At the r2SCAN level, Ge2As2Te5 (#164) (remark: doubtful: the gap is so narrow that the bands may be inverted) shows an electron effective mass of 0.08 m₀.

According to PBE, Pb4S2SeTe (Cmmm) (+2% uniaxial strain along [010]) has an atomic volume of 30.9 A^3/atom.

According to LDA, YSc2N3 (#164) ((10-10) biaxial strain, ε = +1%) has a DOS within ~0.2 eV of EF of 0.030 states/eV per atom.

At the PBE level, Sr2TiSnO6 (#123) (shear strain of +2.25% between the [110] and [001] directions) shows a strain energy Es of 1.905 meV/atom and a shear stress τ of 2.068 GPa.

According to PBE+U, GdCo12Si6 (R-3m) has a lattice parameter a of 10.33 Å and a cell length c of 7.762 Å.

According to rev-vdW-DF2, Ge2SbGaTe5 (P3m1) (+3% biaxial strain in the (0001) plane) has a strain energy Es of 9.356 meV/atom and a mean in-plane normal stress in the tension-positive convention of 1.722 GPa.

According to LDA, Fe (Fm-3m) has a bulk modulus K of 343 GPa. Experiment gives Fe (Im-3m) a bulk modulus of 165 GPa.

According to PBE+D3, zincblende boron phosphide (#216) (remark: without LO-TO splitting) has an ω_max(Γ) of 812 cm⁻¹. As measured, it has a highest zone-centre phonon of 794 cm⁻¹ (zinc blende, 300 K, Raman scattering).

At the BLYP level, InAl3P2As2 (#25) (at a pressure of 0.5 GPa) shows an atomic volume of 24.7 A^3/atom.

At the MS2 level, YTlBr4 (#65) shows a calculated Eg of 3.14 eV.

According to PBEsol, Cd4SSe2Te (#25) (under uniaxial strain of +1% in the [010] direction) has a longest Se–neighbour distance in the first coordination sphere of 2.648 Å and a mean lateral strain ε_lat of -0.367 %.

At the optB88-vdW level, Ga2TiO5 (C2/c) (-0.8% uniaxial strain along [010]) shows a strain energy Es of 0.373 meV/atom and a longitudinal stress in uniaxial tension (+) or compression (−) of -1.520 GPa.